Calculated properties

monoclinic Cd<sub>4</sub>Zn<sub>2</sub>S<sub>3</sub>Te<sub>3</sub> in No. 8, +0.5% biaxial strain in the (001) plane / DFT (PBEsol) (remark: doubtful: the gap is so narrow that the bands may be crossed or inverted) / calculated direct band gap 0.109 eV
monoclinic ordered MnSi<sub>0.5</sub>Ge<sub>0.5</sub> in No. 4, +1.6% biaxial strain in the (001) plane, other dimensions held / HSE06 hybrid DFT / magnetic moment per atom 1.25 Bohr magnetons per atom; vs lab value: unstrained MnSi0.5Ge0.5 (alloy, B20 cubic chiral, P213): saturation moment per atom 0.5 μB (high-field magnetization)
rhombohedral TiZrNbN<sub>2</sub> in No. 160 / DFT (PBEsol) / E<sub>form</sub> -1.49 eV atom⁻¹
tetragonal TiCo<sub>4</sub>Al<sub>3</sub> in No. 139 / r2SCAN meta-GGA / lattice constant a 4.044 Å / c 11.47 Å / D<sub>calc</sub> 6.451 g/cm3 / average nearest-neighbor distance 2.467 Å / minimum distance from Co to its nearest neighbors 2.460 Å / largest Co–ligand distance in the first coordination shell 2.488 Å
hexagonal EuPd<sub>5</sub> in No. 191 / DFT (PBEsol) / average DOS within approximately ±0.2 eV of the Fermi level 2.664 states/eV per atom / spin polarization near the Fermi level 67.09 % / largest on-site spin moment 6.404 μB
orthorhombic FeCoO<sub>4</sub> in No. 44 / DFT (PBEsol) / calculated band gap E<sub>g</sub> 0.00 eV
orthorhombic TaNi<sub>2</sub>B<sub>4</sub> in No. 71 / DFT (PBEsol) / volume 8.5 A^3/atom
orthorhombic In<sub>2</sub>W<sub>3</sub>O<sub>12</sub> in No. 60 / r2SCAN meta-GGA / volume 18.8 A^3/atom; vs lab value: volume 18.38 Å³/atom (diffraction)
tetragonal LiAg<sub>2</sub>TaSe<sub>4</sub> in No. 82, -4.5% uniaxial strain along [100], other dimensions held / r2SCAN meta-GGA / calculated direct band gap 1.873 eV
rhombohedral RuBi<sub>2</sub>AlO<sub>6</sub> in No. 148 / r2SCAN meta-GGA / average DOS within approximately ±0.2 eV of the Fermi level 0.415 states/eV per atom / spin polarization near the Fermi level -99.93 % / largest on-site spin moment 0.657 μB
trigonal ordered GaP<sub>0.5</sub>As<sub>0.5</sub> in No. 164 / PET-OMat-S (machine-learned potential) / volume 18.5 A^3/atom
rhombohedral In<sub>4</sub>NSb<sub>3</sub> in No. 160, at 3 GPa / r2SCAN meta-GGA / lattice constant a 4.281 Å / c 42.94 Å / D<sub>calc</sub> 6.128 g/cm3 / average nearest-neighbor distance 2.549 Å / minimum distance from Sb to its nearest neighbors 2.718 Å / largest Sb–ligand distance in the first coordination shell 2.806 Å
Co4Al3Si in P4/mmm / DFT (PBEsol) / lowest zone-center optical phonon frequency (negative if imaginary) 127.3 cm-1
tetragonal ordered Cd<sub>0.5</sub>Zn<sub>0.5</sub>Te in No. 115, +3% uniaxial strain along [110], other dimensions held / GLLB-SC / calculated direct band gap 1.262 eV
orthorhombic ordered Fe<sub>2</sub>Si<sub>1.5</sub>Ge<sub>1.5</sub> in No. 21, +1.5% uniaxial strain along [001] / r2SCAN meta-GGA / largest Fe–ligand distance in the first coordination shell 2.920 Å / mean transverse strain ε<sub>trans</sub> -0.337 %
orthorhombic Pb<sub>3</sub>CdSe<sub>4</sub> in No. 38, at 1 GPa / evGW0@PBEsol (remark: doubtful) / extinction coefficient κ (λ = 589 nm) 1.428